Computed values

r2SCAN meta-GGA gives PbGeH₈ in Amm2, no. 38 a density of states N(E) averaged over approximately E_F ± 0.2 eV of 0.140 states/eV per atom. optB88-vdW gives PbSn₄Se₅ in I4/mmm, no. 139 ((001) in-plane biaxial strain of +0.8%) an energy relative to the unstrained structure of 1.451 meV atom⁻¹ and a half-trace of the in-plane stress tensor (compression negative) of 0.983 GPa. PET-OMat-S (machine-learned potential) predicts that CoPt₂NiSi₄ in Pm, no. 6 has an E_f of -0.60 eV atom⁻¹. DFT-LDA gives HfZrNbN₃ in Imm2, no. 44 (-1% [100] uniaxial strain) a density of states N(E) averaged over approximately E_F ± 0.2 eV of 0.324 states/eV per atom. SevenNet-l3i5 (machine-learned potential) gives In5Sb4As in R3m a B_0 of 39 GPa. MACE-MPA-0 (machine-learned potential) predicts that cubic potassium antimonide in Fm3̄m, no. 225 has a lowest zone-centre optic mode frequency (negative when imaginary) of 65.24 1/cm. EAM (force field) gives NiCu₂Al₃ in Fmm2, no. 42 (remark: doubtful: it relaxed to a cell whose proportions differ from the given one's by over 8%) a cell volume per atom of 14.8 A^3/atom. As measured, CaI2 (P-3m1) has a refractive index of 1.8 (at 410 nm). GGA-PBEsol predicts that CaI2 in Pnnm has a lowest zone-centre optic mode frequency (negative when imaginary) of 33.30 1/cm, an ε_∞ (isotropic average) of 3.989 and an isotropically averaged refractive index n(λ → ∞) of 1.997. In the lab, unstrained Cu2O (Pn-3m) shows an electron mass of 0.96 m_e. PBE+D3(BJ) gives cuprite copper(I) oxide (shear strain of +1.5% between the [001] and [110] directions) an electron effective mass of 0.95 m0. AM05 predicts that CsBiO2 in C2/c has a lowest zone-centre optic mode frequency (negative when imaginary) of 51.86 1/cm. In experiments on LiRhGa2 (Fm-3m), the volume is 13.55 Å³/atom (diffraction). GGA-PBEsol gives Heusler LiRhGa₂ a cell volume per atom of 13.4 A^3/atom. GGA-PBEsol predicts that cotunnite (PbCl2) in Pnma (-1.6% uniaxial strain along [100]) has a distance from Cl to its farthest first-shell neighbor of 3.058 Å and a mean transverse strain ε_trans of 0.478 %.